DFT results

HSE06 predicts that BP [P6₃/mmc] (2 GPa) has a calculated band gap E_g of 0.00 eV. Measurements on BP (F-43m) at ambient pressure find a band gap of 2.0 eV (298 K). HSE06 predicts that BaInCu₂ [R3m] has a calculated band gap E_g of 0.00 eV. HSE06 predicts that anti-ThCr2Si2-type Gd₂BiO₂ (biaxial ε_∥ = -1%, (001) plane) has a calculated band gap E_g of 0.00 eV. LDA gives RbK₂ReO₄ [I4̄] (biaxial ε_∥ = -1.6%, (001) plane) a calculated band gap E_g of 1.90 eV. HSE06 gives Li₃LuAs₂ [P3̄m1] a calculated band gap E_g of 0.70 eV. PBEsol gives MoAg2 [R-3m] a calculated band gap E_g of 0.00 eV. r2SCAN predicts that Cs₂HfBr₅I [I4mm] (+2% [110] uniaxial strain, lateral dimensions fixed) has a calculated band gap E_g of 3.11 eV. HSEsol predicts that Co₂CuAl [Fm3̄m] has a calculated band gap E_g of 0.00 eV. B3PW91 predicts that YInAl2N4 [I-4] (+4.5% biaxial strain in the (001) plane, other dimensions held) has a calculated band gap E_g of 2.83 eV. LDA predicts that RbAuSeSO8 [P1] has a calculated band gap E_g of 1.90 eV. r²SCAN+D4 gives Cs₃KLi₂P₂ [Pm] a calculated band gap E_g of 1.46 eV. RS-DDH gives MgGa₂GeN₄ [I4̄2m] (-1.5% [001] uniaxial strain, lateral dimensions fixed) a calculated band gap E_g of 3.83 eV. HSE06 gives Sc₂CdSe₄ [Fd3̄m] a calculated band gap E_g of 1.40 eV. PBEsol gives In3NP2 [Imm2] a calculated band gap E_g of 0.00 eV. HSE06 gives beta-Ga₂O₃ a calculated band gap E_g of 4.18 eV. As measured, Ga2O3 (C2/m) has a band gap of 4.9 eV (monoclinic). LDA gives CsCl-type CsI [Pm3̄m] (0.5 GPa) a calculated band gap E_g of 3.71 eV. As measured, CsI (Pm-3m) at ambient pressure has a band gap of 6.1 eV (300 K, Tl-activated scintillator). HSE06 gives TiAgZnCd [P4mm] (lattice parameters set to TiAgZnIn values) a calculated band gap E_g of 0.00 eV. HSE06 gives SrLaPTe [R3m] a calculated band gap E_g of 1.44 eV. r2SCAN gives Cs₂MgI₂Cl₂ [I4/mmm] a calculated band gap E_g of 4.09 eV. HSE06 predicts that Hf₆CNO [P312] has a calculated band gap E_g of 0.00 eV. HSE06 predicts that CdGaAsS [R3m] (+2% (0001) biaxial strain, out-of-plane dimension fixed) has a calculated band gap E_g of 1.19 eV. RS-DDH+SOC gives Sr₂HfSe₄ [Pbam] (lattice parameters set to Sr₂HfS₄ values) a calculated band gap E_g of 1.59 eV. HISS+SOC gives Ca₂Ni [I4/mcm] (lattice parameters set to Ca₂Rh values) a calculated band gap E_g of 0.00 eV. HSE06+D3(BJ) predicts that ZrS₃ [P2₁/m] has a calculated band gap E_g of 2.00 eV. In the lab, ZrS3 (P21/m) shows an optical gap of 2.08 eV (ZrSe3 type, single crystal, indirect exciton gap, E perpendicular to b, optical absorption). HSEsol predicts that MoCu₅ [Cmmm] (lattice parameters set to MoNi₅ values) has a calculated band gap E_g of 0.00 eV. WC predicts that BaScSiF [P4/nmm] (biaxial ε_∥ = -0.75%, (100) plane) has a calculated band gap E_g of 0.49 eV. rVV10 predicts that SbNS₂Cl₆ [Immm] (1.5 GPa) has a calculated band gap E_g of 0.78 eV. r2SCAN predicts that K₃TaS₄ [P4̄3m] has a calculated band gap E_g of 3.68 eV. r²SCAN0 gives FrAu₃SeS [Cm] a calculated band gap E_g of 3.38 eV. HSE06 predicts that LaAuSO₂ [P2₁] has a calculated band gap E_g of 2.30 eV. GW (G₀W₀@HSE06) gives zinc-blende BeSe [F-43m] (+1.2% biaxial strain in the (111) plane) a calculated band gap E_g of 4.12 eV. In experiments on unstrained BeSe (F-43m), the band gap is 4.2 eV. HSE06 predicts that MgZn2O3 [I-4m2] (+1% biaxial strain in the (001) plane) has a calculated band gap E_g of 3.18 eV. Experiment gives MgZn2O3 (alloy, P63mc) a band gap of 3.99 eV (film, optical transmission).